r2SCAN gives C₃Hg₂Nb₂Ta₄ [R3̄m] a formation energy of -0.50 eV atom⁻¹.
r2SCAN predicts that sodium selenate (Na₂SeO₄) [Fddd] has a formation energy of -1.49 eV atom⁻¹. Experiment gives it a formation enthalpy of -1.5828 eV/atom (298 K).
r2SCAN+rVV10 gives AlCuSiTe₄ [I4̄] a formation energy of -0.26 eV atom⁻¹.
r2SCAN+U gives A-site-ordered perovskite BaCo₂LaO₆ a magnetic moment per atom of 0.00 μB per atom. Experiment gives BaCo2LaO6 (P4/mmm) a saturation moment per atom of 0.3 μB (5 K, SQUID magnetometry).